Simulation summary

Fe6CoPt5 in P4/mmm, on the lattice of Fe6CoNi5 / PBE / magnetization M 1.38 μB per atom
monoclinic GaAl<sub>2</sub>N<sub>3</sub> in No. 8 / SevenNet-l3i5 (machine-learned potential) / average volume per atom 11.0 A^3/atom
monoclinic Mg<sub>3</sub>Al<sub>2</sub>N<sub>4</sub> in No. 15, (100) plane strained biaxially by +3% / GLLB-SC / electron effective mass 0.29 m_e
trigonal Cu<sub>4</sub>InGa<sub>3</sub>O<sub>8</sub> in No. 164, under +0.75% shear between [11-20] and [0001] / PBEsol / mean distance to the closest neighbouring atom 1.886 Å / minimum first-shell distance around O 1.830 Å / d<sub>max</sub> from O to its first coordination shell 2.017 Å
zincblende InSb in No. 216, uniaxially strained by +2% along [001] / PBE (remark: without LO-TO splitting) / maximum zone-center phonon frequency (no LO-TO splitting) 165 cm-1 [experiment: unstrained InSb (F-43m): highest zone-centre phonon = 179.5 cm⁻¹ (300 K, THz-TDS and far-FTIR reflectivity)]
body-centered cubic Mo, P = 9 GPa / PBEsol / lattice constant a 3.100 Å / calculated density 10.69 g cm⁻³ / mean distance to the closest neighbouring atom 2.685 Å / minimum first-shell distance around Mo 2.685 Å / d<sub>max</sub> from Mo to its first coordination shell 2.685 Å / volume change -2.958 % [experiment: Mo (Im-3m) at ambient pressure: density = 10.22 g/cm³ (at STP); Mo (bcc, Im-3m) at ambient pressure: a = 3.14 Å (293 K)]
orthorhombic SrTiO<sub>3</sub> in No. 74 / PBEsol / hole conductivity effective mass (directional harmonic mean) 1.482 m_e
tetragonal Ge<sub>2</sub>ZrTiO<sub>6</sub> in No. 107 / LDA / hole conductivity effective mass (directional harmonic mean) 0.599 m_e